First-principles data

GGA-PBEsol gives FeB-type HfSi (under 7.5 GPa) (remark: without LO-TO splitting) a highest phonon wavenumber at q = 0 (without LO–TO splitting) of 444 cm-1.
r²SCAN predicts that tetragonal InAgAuCu (I-4m2) (fixed PdAuAgIn cell) (remark: without LO-TO splitting) has a highest phonon wavenumber at q = 0 (without LO–TO splitting) of 146 cm-1.
r²SCAN gives rhombohedral ordered PbS0.6Se0.4 (R-3m) (-3% [0001] uniaxial strain) (remark: without LO-TO splitting) a highest phonon wavenumber at q = 0 (without LO–TO splitting) of 230 cm-1.
optB88-vdW predicts that wurtzite BN (remark: without LO-TO splitting) has a highest phonon wavenumber at q = 0 (without LO–TO splitting) of 1122 cm-1. In experiments on BN (hexagonal, P63/mmc), the highest zone-centre phonon is 1370 cm⁻¹ (Lorentz oscillator parameters from literature infrared data).